According to PET-MAD-S 1.6 (machine-learned potential), Sc2InN3 (P-3m1, #164) has an energy of formation of -1.46 eV per atom.
According to DFT (PBEsol), SnWO5 (Pm, #6) (+1% biaxial strain in the (001) plane) has a lattice constant a of 3.834 Å, a lattice constant b of 3.815 Å, a lattice constant c of 6.752 Å, a density of 6.529 g/cm³, a mean distance to the nearest neighbour of 1.899 Å and a shortest distance from O to its first shell of neighbours of 1.798 Å.
According to DFT-LDA, VPtS4 (P2/m, #10) (on the lattice of TaPtS4) has a net moment of 0.17 μB per atom.
According to r2SCAN meta-GGA, HfGeTi2O8 (P2, #3) (+2.4% biaxial strain in the (001) plane) has an energy relative to the unstrained cell of 12.67 meV/atom and a mean in-plane stress, positive in tension of 7.192 GPa.
According to DFT (PBEsol), Ga3AlAs4 (R3m, #160) has a hole mass (harmonic mean over directions) of 0.101 m_e.
At the DFT-LDA level, ZrTi3O8 (C222, #21) (+3% uniaxial strain along [001], other dimensions held) (remark: doubtful) shows a hole mass (harmonic mean over directions) of 2.439 m_e.
According to GFN1-xTB (tight binding), W4S5Se3 (P3m1, #156) (-1% biaxial strain in the (0001) plane) (remark: doubtful) has a mean electron mass of 0.63 electron masses.
At the PET-OMat-S (machine-learned potential) level, CsHgBr3 (Pm-3m, #221) shows a volume of 36.8 Å³ per atom. Experimentally, it has a volume of 38.42 Å³/atom (diffraction).
According to DFT (PBE), B2 YZn (Pm-3m, #221) (+2% biaxial strain in the (111) plane) has a lowest optical phonon at the zone centre (negative if imaginary) of 136.6 cm⁻¹.
At the DFT-LDA level, B2 IrAl (Pm-3m, #221) (at 3 GPa) shows a volume of 13.0 Å³ per atom.
According to DFT (PBE), CdB2ZrO6 (R-3, #148) (+1% biaxial strain in the (0001) plane) has a strain normal to the (0001) plane of -1.162 %.
According to DFT (PBEsol), Sb2Mn2O7 (Fd-3m, #227) (remark: not the ground state) has a volume of 11.2 Å³ per atom. In experiments on Sb2Mn2O7 (P3121), the volume is 11.80 Å³/atom (diffraction).